Calculated properties

GFN1-xTB (tight binding) gives Ga2InN3 (space group I-4m2) (-2% (001) biaxial strain) (remark: without LO-TO splitting) an ω_max(Γ) of 484 1/cm.
GGA-PBEsol predicts that SrC2N2Se2 (space group C2/c) has an average distance from the Se site to its first coordination shell of 1.780 Å.
SevenNet-l3i5 (machine-learned potential) predicts that SnTaTe4 (space group P2/m) (remark: doubtful: it includes the strain energy of another functional's geometry) has a ΔE_f of -0.21 eV per atom.
rigid-ion Morse (force field) predicts that SnGeSi2O8 (space group Pmmm) (sheared by +2.25% between the [100] and [001] axes) has an E(ε) − E(0) of 1.455 meV atom⁻¹ and a shear stress of 2.185 GPa.
GGA-PBEsol predicts that Sn2NiPd (space group Pmc21) (-1.5% [010] uniaxial strain) has a longest Sn bond length in the first coordination shell of 2.872 Å and a mean lateral strain ε_lat of 0.539 %.
MACE-MPA-0 (machine-learned potential) predicts that rock-salt hafnium nitride has a K_0 of 283 GPa. Experiment gives it a bulk modulus of 306 GPa (rock salt).
GGA-PBEsol gives InScO3 (space group P63/mmc) (-1.5% (10-10) biaxial strain) a theoretical energy band gap of 2.35 eV.
PBE+D3 predicts that AlGa2As2Sb (space group I-4m2) (remark: doubtful: the gap is so narrow that the bands may be crossed or inverted) has a theoretical energy band gap of 0.13 eV.
DFT-LDA gives lead titanate (space group P4mm) a theoretical energy band gap of 1.49 eV.
GGA-PBEsol predicts that InAl3N4 (space group P3m1) (+2% biaxial strain in the (0001) plane, other dimensions held) has an electron effective mass m* of 0.25 m0.
r2SCAN meta-GGA predicts that cubic GeTe (space group Fm-3m) has a length of lattice vector a of 5.975 Å, a calculated density of 6.236 g/cm^3 and an average nearest-neighbor distance of 2.987 Å. When it is measured, a = 5.996 Å (rock salt) and the density is 6.19 g/cm³ (β, cubic).
SevenNet-0 (machine-learned potential) gives Al3Ga3In2N8 (space group Cm) (+1% [001] uniaxial strain) an E(ε) − E(0) of 0.884 meV atom⁻¹ and an axial stress under uniaxial loading (tensile positive) of 2.308 GPa.
GGA-PBEsol gives Al2GaN3 (space group P3m1) (lattice parameters set to ScAl2N3 values) a min. optical phonon freq. at Γ (imag. as negative) of 148.9 1/cm.
GGA-PBE predicts that a 2D sheet of PtSnS4 (lattice parameters set to SnPtSe4 values) has a valence band maximum below the vacuum level of 6.30 eV.
DFT-LDA gives NbFeCa2O6 (space group P4/mmm) an electronic density of states near the Fermi level (within about 0.2 eV) of 0.299 states/eV per atom, a spin polarization near the Fermi level of -45.79 % and a maximum spin magnetic moment on a single atom of 2.413 Bohr magnetons.
TASK predicts that ZrHf2S3Se3 (space group P3m1) (+1.5% biaxial (0001) strain at constant perpendicular cell length) has a theoretical energy band gap of 1.15 eV.
HSE06@PBE predicts that Ga2AlN3 (space group P3m1) has a theoretical min. direct gap of 3.523 eV. When Ga2AlN3 (alloy, P63mc) is measured, the band gap is 4.09 eV (film, photoluminescence peak).
GGA-PBEsol predicts that a 2D sheet of ordered W0.5Mo0.5Te2 has an EA of 3.80 eV.
MACE-MPA-0 (machine-learned potential) predicts that SnPbLi (space group P63/mmc) (remark: without LO-TO splitting) has an ω_max(Γ) of 191 1/cm.
GGA-PBE gives MoGeSi (space group P21/m) a theoretical energy band gap of 0.00 eV.
SCAN gives YSc2N3 (space group Immm) (remark: doubtful) an electron effective mass m* of 0.23 m0.
MACE-MPA-0 (machine-learned potential) gives Ga5AlN4P2 (space group Cm) a volume per atom of 14.2 A^3/atom.
GGA-PBEsol predicts that AlGaIn2O6 (space group P-6m2) (+1.5% [0001] uniaxial strain) has a mean lateral strain ε_lat of -0.434 %.
GGA-PBE gives SnSi7 (space group P-43m) (+1% biaxial strain in the (001) plane, other dimensions held) (remark: doubtful: the gap is so narrow that the bands may be inverted) an electron effective mass m* of 0.23 m0.